DFT results

Compound, Symmetry, System, Functional, Remark, Result, experiment
sudburyite (PdSb), -, "Pt atom occupying a Pd lattice site, 1 in every 16 substituted", optB86b-vdW, doubtful: it includes the strain energy of another functional's geometry, substitution energy 0.04 eV, -
MgI2O6, P21, -, PBE, -, length of lattice vector a 5.545 Å; lattice constant b 5.423 Å; c lattice constant 9.427 Å; cell angle beta (conventional cell) 90.34 °, "a = 10.947, b = 5.135, c = 10.967 Å (powder X-ray diffraction, on the paper's own axes)"
W2HfTiO8, Pmmm, -, LDA (VWN), -, DOS near E_F (about ±0.4 eV) 0.465 states/eV per atom, -
Ga2AlAs3, P3m1, -, SevenNet-l3i5 (machine-learned potential), -, average volume per atom 23.8 Å3/atom, -
SnGeO4(010) surface, P21212, slab thickness = 10.2 Å, SevenNet-l3i5 (machine-learned potential), -, E_surf 1.05 J/m^2, -
TaS2, -, isolated sheet, PBE, doubtful, DOS near E_F (about ±0.4 eV) 0.595 states/eV per atom, -
NiAg3, -, "(111) thin film, t ≈ 9 Å, outermost Ag atoms replaced with Cu", LDA, -, calculated E_gap 0.00 eV, -
K2RhF6(10-10) surface, P-3m1, slab thickness = 14.8 Å, PBEsol, -, mean NN distance 2.107 Å; distance between the top and bottom atomic planes of the slab 13.06 Å; shortest interatomic distance d_min 1.899 Å, -
TiIr3O8, P2/m, "neutral O vacancy (site 2 of 4), 24-atom cell, from the pure elements", PBE, -, ΔE_f 3.39 eV, -
WMoSe4, C2/m, -, PBE+D3(BJ), -, average volume per atom 19.8 Å3/atom, -
SnS, Pnma, -, MACE-MPA-0 (machine-learned potential), -, average volume per atom 26.1 Å3/atom, volume = 24.31 Å³/atom (diffraction)
Nb2S3Te, Pmn21, "neutral Nb vacancy (5-fold site), periodic cell with 24 atoms", PBE+D3(BJ), -, DOS near E_F (about ±0.4 eV) 0.476 states/eV per atom, -